Compound & Symmetry & measured & Functional & Remark & Result \\
\hline
Sc & Fm-3m & Sc (P63/mmc): Poisson's ratio = 0.279 (polycrystal, 295 K), longitudinal speed of sound = 5.57 km/s (polycrystal, transducer transit time), transverse speed of sound = 3.07 km/s; Sc (phase not stated): Debye temperature = 360 K (calorimetric, Debye fit near T/theta = 0.3) & LDA & - & VRH Poisson's ratio 0.297; longitudinal sound velocity v$_l$ (polycrystalline) 5.362 km s⁻¹; transverse elastic wave velocity in the polycrystal 2.883 km s⁻¹; Debye temperature from elastic constants 340.2 K \\
HgReO$_3$ & Pm$\bar{3}$m & - & r2SCAN & - & VRH Poisson's ratio 0.353; longitudinal sound velocity v$_l$ (polycrystalline) 5.331 km s⁻¹; transverse elastic wave velocity in the polycrystal 2.539 km s⁻¹; Debye temperature from elastic constants 371.6 K \\
CuAu-ordered Ga2SbAs & P-4m2 & - & PBEsol & doubtful & VRH Poisson's ratio 0.254 \\
PbNbO$_3$ & Pm$\bar{3}$m & - & LDA & - & VRH Poisson's ratio 0.403; longitudinal sound velocity v$_l$ (polycrystalline) 5.523 km s⁻¹; transverse elastic wave velocity in the polycrystal 2.228 km s⁻¹; Debye temperature from elastic constants 320.1 K \\
Al & Fm-3m & Poisson's ratio = 0.34 (bulk), longitudinal speed of sound = 6.42 km/s (polycrystal, 295 K), transverse speed of sound = 3.1 km/s (torsion wave in bar), Debye temperature = 420 K (approximate value) & PBE+D3(BJ) & - & VRH Poisson's ratio 0.320; longitudinal sound velocity v$_l$ (polycrystalline) 6.814 km s⁻¹; transverse elastic wave velocity in the polycrystal 3.510 km s⁻¹; Debye temperature from elastic constants 466.9 K \\
Al$_4$Sb$_3$As & P$\bar{4}$3m & - & PBEsol & doubtful & VRH Poisson's ratio 0.273 \\
rocksalt zirconium nitride & - & Poisson's ratio = 0.25, Debye temperature = 515 K (calorimetric) & WC & - & VRH Poisson's ratio 0.251; longitudinal sound velocity v$_l$ (polycrystalline) 8.125 km s⁻¹; transverse elastic wave velocity in the polycrystal 4.688 km s⁻¹; Debye temperature from elastic constants 678.4 K \\
In$_4$Sb$_3$P & P$\bar{4}$3m & - & PET-OMat-S+D3(BJ) (machine-learned potential) & - & VRH Poisson's ratio 0.311; empirically predicted hardness H$_V$ 3.032 GPa; longitudinal sound velocity v$_l$ (polycrystalline) 3.666 km s⁻¹; transverse elastic wave velocity in the polycrystal 1.919 km s⁻¹; Debye temperature from elastic constants 200.1 K \\
manganese (Mn) & Fm$\bar{3}$m & Mn (A12, I-43m): Poisson's ratio = 0.236, transverse speed of sound = 3280 m/s; Mn (I-43m): longitudinal speed of sound = 5.56 km/s (298 K), Debye temperature = 410 K (calorimetric, low-temperature limit) & LDA & doubtful & VRH Poisson's ratio 0.309; longitudinal sound velocity v$_l$ (polycrystalline) 7.631 km s⁻¹; transverse elastic wave velocity in the polycrystal 4.012 km s⁻¹; Debye temperature from elastic constants 618.0 K \\
AsPI6 & R3 & - & PBE+D3(BJ) & doubtful & VRH Poisson's ratio 0.218 \\
NbV & Pm$\bar{3}$m & NbV (alloy, Im-3m): Poisson's ratio = 0.381 (Hill average of constants from in-situ neutron diffraction) & PBEsol & - & VRH Poisson's ratio 0.449 \\
Sb$_2$Sn$_2$O$_7$ & Fd$\bar{3}$m & - & SevenNet-0 (machine-learned potential) & - & VRH Poisson's ratio 0.324; longitudinal sound velocity v$_l$ (polycrystalline) 6.163 km s⁻¹; transverse elastic wave velocity in the polycrystal 3.146 km s⁻¹; Debye temperature from elastic constants 439.3 K \\